DFT results

Formula; Space group; Case; experiment; Method; Remark; Result
YNaO2; R-3m; on the lattice of YCuO2; -; HSE06; -; calculated minimum direct band gap 3.292 eV
Al2ZnSnN4; Pm; -; -; HSEsol; -; calculated minimum direct band gap 2.042 eV
InGaPSb; P3m1, No. 156; [0001]–[1-100] shear strain: +6.75%; -; HISS; -; "calculated minimum direct band gap 0.895 eV; strain energy Es 11.55 meV/atom; τ_shear 2.038 GPa"
Cd4HgSSe4; R3m; +1.6% biaxial strain in the (0001) plane, other dimensions held; -; LDA; doubtful: the gap is so narrow that the bands may be crossed or inverted; calculated minimum direct band gap 0.116 eV
CaZnP; C2/m, No. 12; +2% strain applied along the [010] axis; -; HSE06; -; "calculated minimum direct band gap 1.234 eV; strain energy Es 2.053 meV/atom; axial stress under uniaxial loading (tensile positive) 1.496 GPa"
tetragonal zircon BiVO4; I41/amd; -1.6% biaxial strain in the (001) plane; -; LMBJ; -; calculated minimum direct band gap 2.957 eV
ordered Hg0.75Zn0.25Se; R3m, No. 160; (11-20) plane strained biaxially by -1%; -; HSE06; -; "calculated minimum direct band gap 0.205 eV; strain energy Es 1.583 meV/atom; mean in-plane stress σ∥ (positive = tensile) -0.897 GPa"
SrMg2Si2O7; Imm2; -; -; DD-RSH-CAM; -; calculated minimum direct band gap 8.363 eV
t-LaVO4; -; 1.5 GPa; -; TPSS; -; calculated minimum direct band gap 3.063 eV
TiO2; I4/mmm, No. 139; -; TiO2 (anatase, I41/amd): smallest direct gap = 3.98 eV (experiment quoted from earlier work); DD-PBE0; -; calculated minimum direct band gap 6.714 eV
Zr2Pt2GaAs; I-42d, No. 122; -; -; HISS; -; calculated minimum direct band gap 1.546 eV
Cu2ZnSiS2Se2; Fmm2, No. 42; 2 GPa; -; DD-PBE0; -; calculated minimum direct band gap 1.886 eV